Calculated properties

PBEsol predicts that Si6CGe5 (P3m1, no. 156) ((0001) plane strained biaxially by -3%) (remark: doubtful) has an elastic strain energy of 22.33 meV/atom.

SevenNet-0 (machine-learned potential) predicts that BaNi2P2O8 (R-3, no. 148) ((10-10) plane strained biaxially by +1%) has an elastic strain energy of 0.869 meV/atom and a ⟨σ∥⟩ (tension positive) of 1.103 GPa.

PBEsol gives MgCdZnO3 (P-3m1, no. 164) (ordered P-3m1 structure with 0% unlike-atom pairs) a V/N of 10.7 A^3/atom.

r2SCAN gives Fe3Co2Ni (P4/mmm, no. 123) (uniaxially strained by +3% along [001]) a maximum site-projected spin moment of 2.983 μB.

HSE06 gives a sheet of CdSnBr6 (on the lattice of ZnSnBr6) an ionisation energy of 7.96 eV.

SevenNet-l3i5 (machine-learned potential) predicts that Al2RuFeO6 (C2/m, no. 12) has a softest optical mode frequency at q = 0 (negative if unstable) of -250.8 cm⁻¹.

PBE gives RbBiO2 (R-3m, no. 166) a D_calc of 7.084 g/cm^3, a mean nearest-neighbor separation of 2.581 angstrom, an a-axis length of 3.661 angstrom, a unit-cell edge length c of 19.78 angstrom and a Rb-site bond length averaged over the 6 nearest neighbours of 2.930 angstrom.

WC predicts that Al4P3As (I-42m, no. 121) has an orientationally averaged effective hole mass (harmonic average) of 0.315 m_e.

rev-vdW-DF2 predicts that MgGe2SnO5 (P3m1, no. 156) has a formation energy per atom of -1.52 eV/atom.

PBE gives corundum-type V2O3 (uniaxially strained by +1% along [1-100]) a DOS near EF (about ±0.2 eV) of 0.949 states/eV per atom, a maximum site-projected spin moment of 1.090 μB, an elastic strain energy of 0.583 meV/atom and a stress along the uniaxial loading direction (positive for tension) of 1.923 GPa. Experimentally, unstrained V2O3 (R-3c) has an ordered moment of 1.2 μB (for V).

PBEsol gives MnTe (Cmc2_1, no. 36) (uniaxially strained by -0.75% along [010]) an orientationally averaged effective hole mass (harmonic average) of 0.721 m_e and a maximum site-projected spin moment of 4.027 μB. Experimentally, MnTe (hexagonal, P63/mmc) has a hole mass of 0.35 m_e (single crystal, 2.5e+17 carriers per cm³, 100 K, p-type, from thermopower and resistivity). Experimentally, unstrained MnTe (P63/mmc) has an ordered moment of 4.35 μB (single crystal, for Mn, single-crystal neutron diffraction at 90 K).

PBEsol predicts that rocksalt ScN (Fm-3m, no. 225) (biaxially strained by +2% in the (001) plane, cell otherwise fixed) (remark: without LO-TO splitting) has a highest optical phonon frequency at Γ of 314 cm⁻¹. Experimentally, ScN (Fm-3m) has a highest zone-centre phonon of 340.7 cm⁻¹ (film, spectroscopic ellipsometry).

PBE predicts that In2AlGaN4 (P3m1) (+1.6% uniaxial strain along [11-20]) has an orientationally averaged effective hole mass (harmonic average) of 0.272 m_e.

r2SCAN+D4 gives Ag2TeO3 (C2/m, no. 12) (uniaxially strained by -3% along [100]) a computed band gap of 1.32 eV.

PBEsol predicts that PtPdNi2 (R3m, no. 160) has a V/N of 12.9 A^3/atom.

GFN1-xTB (tight binding) gives Sn3Ge3Si4 (Imm2, no. 44) (uniaxially strained by +0.75% along [010]) an elastic strain energy of 0.330 meV/atom and a stress along the uniaxial loading direction (positive for tension) of 0.566 GPa.

LDA gives trigonal Ge2Bi2Te5 ((0001) plane strained biaxially by -1%) an elastic strain energy of 1.593 meV/atom and a ⟨σ∥⟩ (tension positive) of -0.863 GPa.

PBEsol predicts that TiSiO4 (Cmmm, no. 65) has a transverse sound velocity vt of the polycrystalline aggregate of 5.934 km/s and an elastic Debye temperature θD of 939.6 K.

PBEsol predicts that SiZrO4 (P-4m2, no. 115) has a V/N of 10.0 A^3/atom. Experimentally, SiZrO4 (I41/amd) has a volume of 10.90 Å³/atom (diffraction).

PBEsol predicts that GaGe (I-4m2, no. 119) has a V/N of 18.1 A^3/atom.

PBE gives MgNi6Si6 (P6/mmm, no. 191) an a-axis length of 4.894 angstrom and a unit-cell edge length c of 7.660 angstrom.

PBEsol gives LiBO2 (I-42d) an a-axis length of 4.192 angstrom, a unit-cell edge length c of 6.531 angstrom, a D_calc of 2.879 g/cm^3, a mean nearest-neighbor separation of 1.602 angstrom, a minimum first-shell coordination distance d_min of O of 1.486 angstrom and a longest O–X distance (X = first-shell neighbor) of 1.486 angstrom. As measured, it has a = 4.196, c = 6.511 Å (γ, X-ray diffraction). As measured, LiBO2 (phase not stated) has a density of 2.18 g/cm³ (298 K, monoclinic).

PBEsol gives a two-dimensional crystal of Hf2ZrTi2S10 (remark: doubtful) a conduction-band effective mass of 0.48 m_e.

HSEsol predicts that TlCu2Br3 (Cmcm) (on the lattice of CsCu2Br3) has a computed band gap of 2.77 eV.